MVS predicts that VSn3S7Se in P3m1, trigonal has a net spin moment of 0.08 μB/atom.
DFT (LDA) predicts that CrAg3 in I4/mmm, tetragonal has a net spin moment of 0.00 μB/atom.
DFT (r2SCAN) gives ScFeC2 in Amm2 (-0.8% biaxial strain in the (001) plane) a net spin moment of 0.40 μB/atom.
DFT-PBEsol gives CoNi4Ru2Al4 in P3m1, trigonal a net spin moment of 0.11 μB/atom.
hybrid DFT (HSE06) gives VSnS3Se in Ima2, orthorhombic (-1% (001) biaxial strain) a net spin moment of 0.16 μB/atom.
rev-vdW-DF2 predicts that VMo4S4Se6 in P3m1, trigonal (using the VSn4S4Se6 cell parameters) has a net spin moment of 0.33 μB/atom.
DFT-PBEsol predicts that YReNi4 in F-43m has a net spin moment of 0.54 μB/atom.
HISS gives LiMgPdSn-type CrFeCoGe a net spin moment of 1.70 μB/atom. Experimentally, it has a saturation moment per atom of 0.7625 μB (polycrystal, 1.8 K, VSM).
hybrid DFT (HSE06) predicts that neptunium trihydride in P-3m1, trigonal (+3.6% (0001) biaxial strain) has a net spin moment of 0.00 μB/atom.
DFT (r2SCAN) gives TbPtP in F-43m, cubic a net spin moment of 2.00 μB/atom.
hybrid DFT (HSE06) gives Al3RhCo4Ir4 in P2/m a net spin moment of 0.91 μB/atom.
DFT-PBEsol gives CrCo2Te4 in C2/m, monoclinic a net spin moment of 0.48 μB/atom.
rSCAN gives Y2MnS4 in Fd-3m, cubic a net spin moment of 0.71 μB/atom.
PBEsol+SOC gives copper(II) tantalate in P42/mnm, tetragonal a net spin moment of 0.11 μB/atom.
r²SCAN+SOC gives Ti3GeO in Pm-3m, cubic (using the Ti3PbO cell parameters) a net spin moment of 0.78 μB/atom.
vdW-DF-cx gives MgNi2O3 in Immm, orthorhombic (remark: not the ground state) a net spin moment of 0.61 μB/atom.
DFT-PBEsol predicts that GdMn2Si2 in I4/mmm, tetragonal (+1.6% (001) biaxial strain) has a net spin moment of 2.08 μB/atom. When unstrained GdMn2Si2 (ThCr2Si2 type, I4/mmm) is measured, the saturation moment per atom is 0.874 μB (powder, 4.2 K, at 20 kOe, Faraday method).
DFT (LDA) gives Fe7Pt2Pd5 in P4/mmm, tetragonal (using the Fe7Pt2Ni5 cell parameters) a net spin moment of 1.46 μB/atom.
r²SCAN+rVV10 gives Co5Fe in Cmmm, orthorhombic a net spin moment of 1.97 μB/atom.
r²SCAN+rVV10 predicts that NiCo6Al in P4/mmm, tetragonal has a net spin moment of 1.37 μB/atom.
DFT (r2SCAN) predicts that Ni5S in P-1, triclinic (using the Pd5S cell parameters) (remark: doubtful: the cells may differ in a second way, such as a distortion that only some of them made, so their differences needn't come from the stated change) has a net spin moment of 0.61 μB/atom.
BEEF-vdW predicts that MnS6F2 in C2/m, monoclinic (collinear AFM, moments changing sign from one (001) plane to the next) has a net spin moment of 0.00 μB/atom.
DFT (r2SCAN) gives CaCrF6 in R-3, rhombohedral a net spin moment of 0.25 μB/atom.
vdW-DF-cx+U gives Gd3AlO in P-4m2, tetragonal (under 3 GPa pressure) a net spin moment of 0.00 μB/atom.